DFT results

With r²SCAN, we obtain for the Sc₂FePt(110) surface (space group P4/mmm, #123) (thickness t = 11.2 Å) a magnetization M of 0.41 μB per atom. With HSE06, we obtain for In substituting for Si in MgNi2Si2 (space group I4/mmm) (1 in 10) a N(E) within ~0.4 eV of EF of 0.379 states/eV per atom. Calculations on the HfW₂TiO₈(001) surface (space group Immm, #71) (thickness t = 3.4 Å) with PET-OMat-S (machine-learned potential) yield a surface energy σ of 1.25 J m⁻². Calculations on a Se-on-S substitution (SeS) (next to 4 Bi) in CsCuBi₂S₄ (space group P2₁/m, #11) (sublattice concentration 1/16) with HSE06 (remark: doubtful: the cells may differ in a second way, such as a distortion that only some of them made, so their differences needn't come from the stated change) yield a substitution energy E_sub of -0.17 eV. With HISS, we obtain for the ScHfRhCo(110) surface (space group F4̄3m, #216) (thickness t = 4.5 Å) a N(E) within ~0.2 eV of EF of 0.506 states/eV per atom, a spin polarization around the Fermi energy of -20.02 % and a maximum atom-resolved spin moment of 1.757 μ_B. With LDA, we obtain for Pt₁₀In₅Ga (space group P2/m, #10) a N(E) within ~0.4 eV of EF of 0.327 states/eV per atom. Calculations on a neutral vacant In site (VIn) in InGeBr₃ (space group P1̄, #2) (30-atom supercell) with AM05 yield a calculated largest eigenvalue gap in the neighborhood of the Fermi level of 1.651 eV and a calculated HOMO-LUMO energy gap ΔEHL of 0.000 eV. Calculations on rhombohedral double perovskite Ba₂BiTaO₆ with HSE06 yield a calculated largest eigenvalue gap in the neighborhood of the Fermi level of 3.611 eV and a calculated HOMO-LUMO energy gap ΔEHL of 3.611 eV. In experiments on Ba2BiTaO6 (R-3), the band gap is 3.2 eV (film, 40 nm, optical absorption). Calculations on a neutral As-on-In antisite defect (AsIn) (site 1 of 3) in In₃Al₃P₅As (space group P1, #1) (24-atom supercell) with RS-DDH yield a calculated largest eigenvalue gap in the neighborhood of the Fermi level of 0.603 eV and a calculated HOMO-LUMO energy gap ΔEHL of 0.603 eV. Calculations on Co substituting for P in CuPN2 (space group I-42d) (1 in 8) with PBEsol yield a substitution energy E_sub of 2.69 eV. With PBEsol, we obtain for the Au₆GeBi₂(0001) surface (space group P3̄m1, #164) (thickness t = 5.8 Å) (remark: doubtful) a N(E) within ~0.2 eV of EF of 0.378 states/eV per atom. Calculations on a neutral vacant Mo site (Va_Mo) (next to 6 Mo and 2 V) in VMo₈ (space group I4/mmm, #139) (27-atom host supercell, Mo-rich regime) with PET-OMAD-S (machine-learned potential) yield a ΔEf of 3.34 eV. With PBEsol, we obtain for the (010) surface of Sr2UCu2S5 (space group C2/m) (5.9 Å film) a maximum atom-resolved spin moment of 2.127 μ_B. Calculations on a B-on-C substitution (BC) in K₂NaAg₃C₆N₆ (space group P3̄1m, #162) (sublattice concentration 1/12) with r²SCAN yield a net magnetic moment of the simulation cell (spin only) of 1 μ_B and a maximum atom-resolved spin moment of 0.092 μ_B. Calculations on the (010) surface of AuSn4Sb (space group C2/c) (8.7 Å film) with WC (remark: doubtful: it includes the strain energy of another functional's geometry) yield a surface energy σ of 0.61 J m⁻². With GFN1-xTB (tight binding), we obtain for a neutral vacant Ti site (VTi) (site 2 of 3) in dititanium trisulfide (Ti₂S₃) (space group P3̄1c, #163) (40-atom supercell) a N(E) within ~0.4 eV of EF of 2.289 states/eV per atom.